Computed values

Formula, Symmetry, Case, Functional, Remark, Result, measured
FeB2, Pnma, "(100) surface, 4.8 Å film", vdW-DF-cx, doubtful: it includes the strain energy of another functional's geometry, surface formation energy 3.24 J m⁻², -
CoPtNi2Si4, P21/m, "Zn substituting for Si (next to 2 Co, 3 Ni, 1 Pt and 2 Si), 12.5% Zn", DFT-PBEsol, -, unit cell dimension a 7.934 angstrom; unit-cell edge length b 3.218 angstrom; lattice constant c 7.953 angstrom; avg. dopant–NN distance (8 neighbors) 2.530 angstrom; ΔV_atom/V_atom 0.524 %, -
Cd3ZnSe4, Pmm2, -, DFT-PBEsol, -, harmonic average of the effective mass of holes over crystal directions 0.146 m_0, -
AgCuO2, C2/m, "(010) surface, 4.2 Å film", DFT (LDA), doubtful: it includes the strain energy of another functional's geometry, surface formation energy 1.83 J m⁻², -
ordered Mg0.25Zn0.75O, No. 6, -, AM05, -, ΔH_f -1.72 eV per atom, -
rhombohedral LaGaO3(11-20) surface, -, d_slab = 11.2 Å, DFT-PBE, -, E_vac − E_VBM 6.10 eV, -
In3PAs2(1 1 0) surface, No. 20, d_slab = 11.4 Å, DFT-PBEsol, -, calculated direct band gap 1.038 eV, "bulk In3PAs2 (alloy, F-43m): band gap 0.7 eV (0 K, transmission edge and photoluminescence)"
YRh2Ge2(1 0 0) surface, No. 139, d_slab = 8.2 Å, r2SCAN+rVV10, -, surface formation energy 1.99 J m⁻², -
Li2ZnSnS4, No. 82, "gallium-for-tin substitution, on 1 of 4 sublattice sites", WC, -, substitution energy E_sub 0.64 eV, -
Hg6Si2O7, -, "zinc-for-mercury substitution (site 2 of 2) in a sheet, Zn doping level: 16.7%", DFT-PBEsol, -, E_vac − E_VBM 5.64 eV, -
NbSeTe, P63mc, "sheet, 2 layers", rev-vdW-DF2, doubtful, work function 5.42 eV, -
zinc-blende CdSe, F-43m, "(110) surface, 6.5 Å film", DFT-PBEsol, -, surface formation energy 0.37 J m⁻², -
ScPdZnAl(1 1 0) surface, No. 216, d_slab = 6.8 Å, DFT-PBEsol, -, work function 4.06 eV, -
Ta2NbN3, No. 174, "zirconium-for-tantalum substitution (3-fold site), Zr doping level: 16.7%", rev-vdW-DF2, -, density of states within about 0.4 eV of the Fermi energy 0.118 states/eV per atom, -
ordered Ca0.5Sr0.5ZrO3, No. 38, -, rigid-ion Morse (force field), -, volume 14.3 Å³ per atom, -
ordered In0.5Al0.5P0.5Sb0.5(11-20) surface, No. 160, d_slab = 6.3 Å, DFT-PBEsol, -, E_vac − E_CBM 4.89 eV, -
Ti5S8, No. 12, -, DFT-PBEsol, -, density of states within about 0.4 eV of the Fermi energy 0.524 states/eV per atom, -
rhombohedral Sb2Se3, R-3m, "sheet, 2 layers", r2SCAN+D4, -, E_vac − E_CBM 4.86 eV, Sb2Se3 (Pnma): electron affinity 4.15 eV
ordered Hf0.2Zr0.8N, No. 166, "tin-for-zirconium substitution (site 1 of 2), Sn doping level: 25%", DFT-PBEsol, -, avg. dopant–NN distance (6 neighbors) 2.950 angstrom; ΔV_atom/V_atom 14.01 %, -
Zn2AlCr3S8, No. 166, -, DFT-PBE, -, incompressibility 87 GPa, -
HfSTe, No. 156, "antimony-for-tellurium substitution, on 1 of 9 sublattice sites", SevenNet-0 (machine-learned potential), doubtful: it includes the strain energy of another functional's geometry, substitution energy E_sub 1.26 eV, -
HfTa2O6, P-3m1, "(10-10) surface, 9.4 Å film", DFT-r2SCAN, doubtful: it includes the strain energy of another functional's geometry, surface formation energy 0.86 J m⁻², -
zircon-type BTaO4(1 1 0) surface, -, d_slab = 8.8 Å, DFT-PBE, -, E_vac − E_VBM 8.09 eV, -
Li2GaPTe(1 1 0) surface, No. 123, d_slab = 5.1 Å, DFT-PBE, -, nearest-neighbor distance averaged over all atoms 2.560 angstrom; slab thickness between the outermost nuclei 3.033 angstrom; shortest interatomic distance 2.407 angstrom, -